Computed values

| Compound | Space group | Case | Method | Remark | Calculated band gap [eV] | measured |
|---|---|---|---|---|---|---|
| K2PtC6N6 | P-31m | - | sX-LDA | - | 6.9 | - |
| TiBrI₂ | Ama2, orthorhombic | +3% uniaxial deformation along [010], cell otherwise fixed | r2SCAN+D3(BJ) | - | 0.0 | - |
| K4Li2AlGaP4 | I222 | at 4 GPa | PBE0 | - | 3.4 | - |
| β-InSe | - | [112̄0]–[11̄00] shear strain: +3.38% | r2SCAN+D3(BJ) | - | 0.9 | unstrained InSe (P63/mmc): band gap 1.34 eV (12 K, photoluminescence) |
| ZrTiO₄ | C2/m, monoclinic | uniaxial strain ∥ [001]: +1.5% | HSE06 | - | 4.7 | unstrained ZrTiO4 (alloy, Pbcn): band gap 3.65 eV (diffuse reflectance at room temperature) |
| Ba₂GeSe₄ | P2₁/m, monoclinic | +3% biaxial strain in (100), no Poisson relaxation | PBEsol | - | 1.4 | - |
| Nd2Co2Al | Immm | at 20 GPa | r²SCAN | - | 0.0 | - |
| SiSe | Cm, monoclinic | keeping the SiTe lattice | HSE06 | doubtful | 0.6 | - |